Calculations on PbO2 [P42/mnm] (on the lattice of SnO2) with DFT (LDA) yield a theoretical smallest direct gap of 0.507 eV. With non-SCC DFTB (tight binding), we obtain for w-boron nitride (-3% axial strain in the [11-20] direction) a theoretical smallest direct gap of 8.547 eV. When BN (hexagonal (h-BN), P63/mmc) is measured, the smallest direct gap is 6.45 eV (film, doped, 300 K, photocurrent excitation spectroscopy). With hybrid DFT (HSE06), we obtain for Zn6S3Se2Te [P3m1] (+1.5% (0001) biaxial strain) a theoretical smallest direct gap of 1.320 eV, an elastic strain energy of 3.983 meV/atom and an avg. in-plane stress (+ = tension) of 1.852 GPa. With r2SCAN0, we obtain for alpha-GeTe [R3m] (-1.6% biaxial strain in the (10-10) plane) a theoretical smallest direct gap of 1.538 eV. Calculations on perovskite KZnF3 [Pm-3m] (at 10 GPa) with HISS yield a theoretical smallest direct gap of 10.13 eV. Calculations on CdZn5S4Se2 [P3m1] with DD-PBE0 yield a theoretical smallest direct gap of 2.636 eV. With hybrid DFT (HSE06), we obtain for BeMg3S3Se [R3m] a theoretical smallest direct gap of 3.709 eV. Calculations on 3R-MoSSe [R3m] (-0.75% biaxial strain in the (0001) plane) with HSE06+D3(BJ) yield a theoretical smallest direct gap of 2.141 eV. With hybrid DFT (HSE06), we obtain for ordered Cd0.75Mg0.25S0.5Se0.5 [R3m] a theoretical smallest direct gap of 1.900 eV. With WC, we obtain for tetragonal double perovskite Sr2CdWO6 (external pressure of 6 GPa) a theoretical smallest direct gap of 3.159 eV. With evGW0@r2SCAN, we obtain for BaCu2HfS4 [I222] (-2.4% axial strain in the [100] direction) a theoretical smallest direct gap of 2.758 eV. With hybrid DFT (HSE06), we obtain for Li2HgSiS3Te [Cm] a theoretical smallest direct gap of 2.278 eV.